YIn(PO4)2 [I-4m2] by r²SCAN → density ρ 4.73 g/cm3, ΔE vs. competing phases 28 meV atom⁻¹, atomisation energy per atom 5.75 eV/atom
alpha2-GaTi$_3$ by r²SCAN → density ρ 5.48 g/cm3, ΔE vs. competing phases -1 meV atom⁻¹, atomisation energy per atom 4.57 eV/atom, density of states at the Fermi energy 0.60 per eV per atom
spinel MgY$_2$Te$_4$ by r2SCAN+rVV10 → density ρ 4.86 g/cm3, ΔE vs. competing phases 12 meV atom⁻¹, atomisation energy per atom 4.42 eV/atom
rhombohedral Pd$_4$Gd$_3$ [No. 148] by r²SCAN (remark: the magnetic order is undecided) → maximum atomic magnetic moment μ$_{max}$ 7.06 μ_B, saturation magnetisation μ_0M_s 0.57 T, absolute spin polarisation at the Fermi level 11 %, energy of the lowest non-ferromagnetic order relative to the ferromagnetic state -4 meV per magnetic atom
orthorhombic FeMn$_3$(100) [No. 47] by r2SCAN+rVV10 → E$_{surf}$ 2.1 J m⁻²
CaYZn4 [Imm2] by r²SCAN → transport spin polarisation P$_t$ (negative for minority spin) 0.00 %, lowest Drude plasma frequency in any crystal direction 4.00 eV, intraband plasma frequency maximised over crystal directions 4.81 eV, ρ$_{0λ}$ 14.6 10⁻¹⁶ Ω m², product of bulk resistivity and mean free path along the most favourable axis 12.6 10⁻¹⁶ Ω m², resistivity–mean free path product along the least favorable axis 16.3 10⁻¹⁶ Ω m²
trigonal MoIn$_2$O$_6$ [No. 150] by r2SCANh → V/N 12 Å3/atom
rhombohedral Fe$_3$Ta$_2$Ge(21$\bar{3}$1) [No. 166] by r²SCAN → E$_{surf}$ 2.7 J m⁻²
tetragonal VLi$_2$F$_6$ [No. 136] by r2SCAN+U → bulk elastic modulus 57 GPa
inverse trirutile Cr2WO6 [P42/mnm] by r2SCANh → V/N 10 Å3/atom; vs measured: volume = 10.35 Å³/atom (diffraction)
Ta3SiC [Cmcm] by r²SCAN → width of the energy window where the principal components of Re ε differ in sign 0.00 eV, chroma in the L*a*b* color space 4, lightness in CIE L*a*b* colour space 76.6, CIELAB a* 4, yellowness (b*) 1, minimum plasma energy over polarizations 3.23 eV
orthorhombic YNaSiO$_4$(121) [No. 62] by r²SCAN → E$_{surf}$ 1.2 J m⁻²
tetragonal BeCu$_2$SiTe$_4$ [No. 121], temperature: 300, grain: 20, mass of: Be, mass: 112.4 by Boltzmann equation in r2SCAN+rVV10, with Be's mass set to 112.4 → relative coherence contribution to the lattice thermal conductivity at 300 K (BTE, r2SCAN, one element's mass changed) 0.99 %, r2SCAN BTE 4ph share of heat-carrying phonon scattering at T = 300 K with mass substitution on one element 12.1 %, phonon mean free path at 50% cumulative lattice thermal conductivity at 300 K (BTE, r2SCAN, one element's mass changed) 130.7 nm, lattice thermal conductivity along the a axis at 300 K from the Boltzmann transport equation in r2SCAN with the atomic mass of one element changed 10.49 W/(m·K), b-axis lattice thermal conductivity at 300 K (BTE, r2SCAN) with the atomic mass of one element changed 10.49 W/(m·K), κ$_L$ along c at 300 K (r2SCAN BTE, mass of one atomic species changed) 9.05 W/(m·K)
cubic Ru$_3$Si(210) [No. 225] by r²SCAN (remark: perhaps lowered by a distortion) → E$_{surf}$ 2.0 J m⁻²
orthorhombic Co$_3$Fe$_8$TiHo(010) [No. 44] by r²SCAN → E$_{surf}$ 2.2 J m⁻²
MgIn2Te4 [I-4], (101) surface by r²SCAN → E$_{surf}$ 0.4 J m⁻²